DFT results

formula	symmetry	case	method	remark	result	experiment
ordered Hf0.5Ti0.5NCl	Pmm2, No. 25	-	r2SCAN meta-GGA	doubtful	harmonic average of the effective mass of holes over crystal directions 0.438 m_e	-
CsPbBr3 (cesium lead bromide)	Amm2, No. 38	ε_[010] = +1.2%, uniaxial	DFT (PBEsol)	-	harmonic average of the effective mass of holes over crystal directions 0.204 m_e; strain energy Es 0.469 meV atom⁻¹; longitudinal stress in uniaxial tension (+) or compression (−) 0.349 GPa	unstrained CsPbBr3 (Pnma): hole mass 0.24 m_e (single crystal, angle-resolved photoelectron spectroscopy)
NaLaHf2O6 (sodium lanthanum hafnium oxide)	Amm2, No. 38	-	DFT (PBEsol)	-	harmonic average of the effective mass of holes over crystal directions 1.415 m_e	-
YAlN2 (yttrium aluminum nitride)	P3m1, No. 156	biaxial ε∥ = -0.8%, (0001) plane	DFT (PBEsol)	-	harmonic average of the effective mass of holes over crystal directions 1.502 m_e; strain energy Es 1.087 meV atom⁻¹; average in-plane normal stress (+ tensile, − compressive) -1.360 GPa	-
NaYF4 (sodium yttrium fluoride)	R-3m, No. 166	-	DFT (PBE)	doubtful	harmonic average of the effective mass of holes over crystal directions 2.226 m_e	-
Na2PtO2 (sodium platinum oxide)	Immm, No. 71	biaxial ε∥ = -2.4%, (001) plane	DFT (PBEsol)	-	harmonic average of the effective mass of holes over crystal directions 2.301 m_e	-
scheelite NaReO4	-	lattice parameters set to AgReO4 values	DFT (PBE)	doubtful	harmonic average of the effective mass of holes over crystal directions 4.592 m_e	-
AgZn2InSe4 (silver zinc indium selenide)	I-42m, No. 121	under an applied pressure of 0.5 GPa	DFT (PBE)	-	harmonic average of the effective mass of holes over crystal directions 0.134 m_e	-